DFT results

When monoclinic PdPtSe2 (space group P2_1/c) is calculated with r2SCAN, the ρ is 9.50 g/cm3, the energy relative to competing phases is 8 meV atom⁻¹ and the atomisation energy per atom is 4.09 eV/atom. When the (11-23) surface of rhombohedral In7AsP6 (space group R3) is calculated with r²SCAN+rVV10, the surface energy γ is 0.92 J/m². We ran HSE06 on triclinic Al7TiV7BO28 (space group P1) and found that its calculated bandgap energy is 2.43 eV. We ran r2SCAN on monoclinic CuNi40IrTe32 (space group Pm) (remark: the magnetic order is undecided) and found that its largest atomic magnetic moment is 0.54 μB. We ran r²SCAN+rVV10 on La5Au2Bi3Sb2 (space group P-3m1) and found that its V/N is 31.3 Å³ per atom. When Fe3Pd (space group Fm-3m) is calculated with r2SCAN, the V/N is 12.9 Å³ per atom. In experiments on Fe3Pd (Pm-3m), the volume is 13.91 Å³/atom (diffraction). We ran HSE06+D3 on monoclinic Mn16O48AtCl15 (space group Pm) and found that its calculated bandgap energy is 1.74 eV. When the (011) surface of beta-bismuth trifluoride is calculated with r2SCAN, the surface energy γ is 0.42 J/m². We ran r2SCAN on the (10-18) surface of hexagonal HfTi2N3 (space group P6_3/mmc) and found that its work function φ is 3.56 eV. When the (110) surface of cubic Ce3Ni3Sb4 (space group I-43d) is calculated with r2SCAN (remark: on (110), with the saddle 0.12 eV below the gas), the r2SCAN activation energy for NH3 dissociation from the gas phase is 0.00 eV. We ran RPBE on the (111) surface of Cu15Si4 (space group I-43d) and found that its RPBE-calculated carbon adsorption energy ΔE_C* is 3.30 eV. We ran r2SCAN on cubic MgV3Ru4 (space group Im-3m) and found that its V/N is 13.5 Å³ per atom. When Ti7Sn8SbF48 (space group P4/mmm) is calculated with r2SCAN, the ΔEf is -3.06 eV/atom. We ran r2SCAN on rutile hafnium oxide and found that its ρ is 9.30 g/cm3 and its atomisation energy per atom is 7.81 eV/atom. In experiments on HfO2 (phase not stated), the density is 10.01 g/cm³ and the cohesive energy is 7.98 eV per atom (atomization enthalpy at 298 K, from measured heats, thermochemical cycle). When monoclinic Mg8Nb7O23(SO4)N (space group Pm) is calculated with r²SCANh, the V/N is 13.2 Å³ per atom. When Li2GaAl3O4N2 (space group Pmc21) is calculated with r²SCAN+rVV10, the V/N is 10.2 Å³ per atom.